DFT results

| Crystal | Space group | Case | Method | Remark | Highest zone-center phonon [cm-1] | experimental value |
|---|---|---|---|---|---|---|
| Sr₂CdSb₂ | Cmc2₁ | -1% uniaxial strain parallel to [001] | DFT-r2SCAN | without LO-TO splitting | 155 | - |
| Ti₂Au | I4/mmm | - | PET-OMat-S (machine-learned potential) | without LO-TO splitting | 294 | - |
| ZnPt₂In | Pmm2 | - | HSEsol | without LO-TO splitting | 199 | - |
| BaZn2GaSn | I4mm | - | SevenNet-0 (machine-learned potential) | doubtful: it relaxed to a cell whose proportions differ from the given one's by over 8%; without LO-TO splitting | 136 | - |
| Ag₅Al | P4/mmm | +0.75% uniaxial strain parallel to [100] | DFT-PBEsol | without LO-TO splitting | 250 | - |
| HgZn₄Te₅ | I4̄m2 | at 6 GPa | DFT-r2SCAN | without LO-TO splitting | 218 | - |
| Sn3NO4F3 | R3 | at 5 GPa | DFT-PBEsol | without LO-TO splitting | 1340 | - |
| Zr₂Co | I4/mcm | - | HISS | without LO-TO splitting | 215 | - |
| Mn₂FeNi | Pmm2 | at 2 GPa | DFT (LDA) | without LO-TO splitting | 349 | - |
| wurtzite SiGe | - | at 1 GPa | AM05 | without LO-TO splitting | 415 | Si0.5Ge0.5 (diamond-type random alloy, Fd-3m): highest zone-centre phonon 490 cm⁻¹ (film, 300 K, Raman scattering) |
| Ca₂Co₃Au | R3̄m | +2% biaxial strain in (101̄0), no Poisson relaxation | DFT-PBEsol | without LO-TO splitting | 235 | - |
| W₃Mo | Pm3̄n | - | DFT-PBEsol | without LO-TO splitting | 256 | - |